Crystal  Space group  Case  Functional  Remark  Result  observed
ZrSi₅N₈  I4̄  lattice parameters set to GeSi₅N₈ values  HSE06@PBE  -  calculated smallest direct gap 5.041 eV  -
B2 TiRu  Pm-3m  -  CHGNet 0.3.0 (machine-learned potential)  -  volume 14.7 Å³/atom  volume 14.47 Å³/atom (diffraction)
platinum palladium silicide PtPdSi₂  Pmc2₁  -2% isotropic strain within the (001) plane  PBE  -  energy relative to the unstrained cell 9.982 meV/atom; mean in-plane stress, positive in tension -5.024 GPa  -
sodium bismuth zirconium oxide NaBiZr₂O₆  Amm2  -  PBE  -  lowest optical phonon at the zone centre (negative if imaginary) -29.71 cm⁻¹  -
V-Fe-Al compound VFe₂Al  Fm3̄m  -  r2SCAN  -  volume 11.3 Å³/atom  -
SnSe₂O₆  Pa3̄  uniaxial strain ε = +0.75% along [001]  PET-MAD-S 1.6 (machine-learned potential)  -  volume 15.4 Å³/atom  -
nickel tin antimonide Ni₉Sn₂Sb  I4/mmm  uniaxial strain ε = -3% along [100]  LDA  doubtful: the average over energy may be far from the value at the Fermi level itself, and can even change the other way  density of states within about 0.4 eV of the Fermi level 0.894 states/eV per atom  -
TaNbP2  P3m1  -  PBE  doubtful: it includes the strain energy of another functional's geometry  formation energy -0.15 eV/atom  -